Simulation summary

Task: estimate the MACE-MPA-0 (machine-learned potential) result for WMo3N4 (space group P-6m2).
Answer: cell volume per atom 9.9 Å^3/atom

Task: estimate the PET-MAD-S 1.6 (machine-learned potential) result for B1 ScN (+1.2% [110] uniaxial strain).
Answer: cell volume per atom 11.3 Å^3/atom
Experiment gives unstrained ScN (Fm-3m) a volume of 10.94 Å³/atom (diffraction).

Q: What does rigid-ion Morse (force field) give for double perovskite Ca<sub>2</sub>TiSiO<sub>6</sub> (under biaxial strain of +3% in the (001) plane)?
A: The cell volume per atom is 10.8 Å^3/atom.
In the lab, unstrained Ca2TiSiO6 (Fm-3m) shows a volume of 10.17 Å³/atom (diffraction).

Q: What does SevenNet-l3i5 (machine-learned potential) give for Ni3Co3Al2 (space group P-6m2)?
A: The cell volume per atom is 11.4 Å^3/atom.

Task: estimate the PBE+D3(BJ) result for InNbS<sub>2</sub>Se<sub>2</sub> (space group P3m1).
Answer: cell volume per atom 21.2 Å^3/atom

Q: What does PBE give for SrGe<sub>2</sub> (space group I4/mmm)?
A: The cell volume per atom is 29.7 Å^3/atom.
In experiments on SrGe2 (P-3m1), the volume is 25.11 Å³/atom (diffraction).

Q: What does PBEsol give for YInN<sub>2</sub> (space group P4/mmm)?
A: The cell volume per atom is 13.6 Å^3/atom.

Q: What does GFN1-xTB (tight binding) give for ordered W<sub>0.75</sub>Mo<sub>0.25</sub>Se<sub>2</sub> (space group Pmm2) (under biaxial strain of +1.5% in the (010) plane)?
A: The cell volume per atom is 19.5 Å^3/atom.

Q: What does Tersoff (force field) give for 6H-SiC (initial symmetry P63mc)?
A: The cell volume per atom is 9.8 Å^3/atom.
Measurements on SiC (P63mc) find a volume of 10.36 Å³/atom (6-layer polytype, diffraction).

Q: What does PBE give for Ga<sub>4</sub>N<sub>3</sub>F<sub>3</sub> (space group C2)?
A: The cell volume per atom is 11.2 Å^3/atom.

Q: What does PBE give for GeTiO<sub>3</sub> (space group I4/m) (0.5 GPa)?
A: The cell volume per atom is 14.3 Å^3/atom.

Task: estimate the PBE+D3(BJ) result for 2H-Ag (under biaxial strain of -1.2% in the (0001) plane).
Answer: cell volume per atom 16.7 Å^3/atom
Measurements on unstrained Ag (P63/mmc) find a volume of 17.81 Å³/atom (diffraction).

Q: What does PET-OMAD-S (machine-learned potential) give for WNbAlN<sub>3</sub> (space group P-62c)?
A: The cell volume per atom is 10.6 Å^3/atom.

Task: estimate the LAK result for B2 VRu (space group Pm-3m).
Answer: cell volume per atom 13.8 Å^3/atom
In experiments on VRu (Pm-3m), the volume is 13.37 Å³/atom (diffraction).

Task: estimate the PBE result for TaNb3W4Mo4 (space group Cm).
Answer: cell volume per atom 16.6 Å^3/atom

Task: estimate the SevenNet-l3i5 (machine-learned potential) result for L10 PdAu (space group P4/mmm).
Answer: cell volume per atom 16.7 Å^3/atom

Q: What does LAK give for ordered Ta<sub>0.5</sub>Nb<sub>0.5</sub>P (space group Imm2)?
A: The cell volume per atom is 16.3 Å^3/atom.

Task: estimate the TPSS result for SrCaNi5Zn5 (space group Cmm2) (-3% uniaxial strain along [100]).
Answer: cell volume per atom 15.0 Å^3/atom

Task: estimate the GFN1-xTB (tight binding) result for cubic TiS<sub>2</sub> (space group Fd-3m) (under biaxial strain of +1.5% in the (001) plane).
Answer: cell volume per atom 19.1 Å^3/atom
In the lab, unstrained TiS2 (C2/m) shows a volume of 39.12 Å³/atom (diffraction).

Q: What does PET-OMat-S (machine-learned potential) give for ordered Ga<sub>0.5</sub>Al<sub>0.5</sub>As (space group P3m1)?
A: The cell volume per atom is 23.7 Å^3/atom.

Q: What does LDA give for Ti<sub>2</sub>AgCu (space group P4mm)?
A: The cell volume per atom is 14.7 Å^3/atom.

Q: What does PBEsol give for HfSn<sub>3</sub>O<sub>8</sub> (space group R-3m)?
A: The cell volume per atom is 10.9 Å^3/atom.

Q: What does MACE-MPA-0 (machine-learned potential) give for LaYO<sub>3</sub> (space group P3m1) (+1% [0001] uniaxial strain)?
A: The cell volume per atom is 15.3 Å^3/atom.

Q: What does GFN1-xTB (tight binding) give for ordered In<sub>0.5</sub>Ga<sub>0.5</sub>As (space group P3m1)?
A: The cell volume per atom is 25.2 Å^3/atom.

Task: estimate the PET-OMAD-S+D3(BJ) (machine-learned potential) result for ordered In<sub>0.4</sub>Ga<sub>0.2</sub>Al<sub>0.4</sub>N (space group R3m) (under biaxial strain of -1.2% in the (0001) plane).
Answer: cell volume per atom 12.2 Å^3/atom

Q: What does SevenNet-l3i5 (machine-learned potential) give for KScTi<sub>2</sub>O<sub>6</sub> (space group Amm2)?
A: The cell volume per atom is 12.4 Å^3/atom.

Task: estimate the PET-MAD-S 1.6 (machine-learned potential) result for Li2BiSbO6 (space group P4/m) (at 6 GPa).
Answer: cell volume per atom 11.5 Å^3/atom

Task: estimate the LDA result for Fe<sub>2</sub>Pt<sub>3</sub> (space group R-3m) (under biaxial strain of -1% in the (0001) plane).
Answer: cell volume per atom 13.5 Å^3/atom

Task: estimate the PBEsol result for ZnIn<sub>2</sub>Se<sub>4</sub> (space group I-4) (under biaxial strain of +0.75% in the (001) plane).
Answer: cell volume per atom 26.6 Å^3/atom
Experiment gives unstrained ZnIn2Se4 (I-4) a volume of 26.60 Å³/atom (diffraction).

Q: What does PBEsol give for ZnPbSSe (space group P3m1) (1.5 GPa)?
A: The cell volume per atom is 26.6 Å^3/atom.

Task: estimate the PET-MAD-S 1.6 (machine-learned potential) result for MgNi<sub>2</sub>P (space group Pnma).
Answer: cell volume per atom 12.5 Å^3/atom

Q: What does GFN1-xTB (tight binding) give for zinc-blende CuCl (-2% [001] uniaxial strain)?
A: The cell volume per atom is 20.8 Å^3/atom.
Experimentally, unstrained CuCl (F-43m) has a volume of 19.90 Å³/atom (diffraction).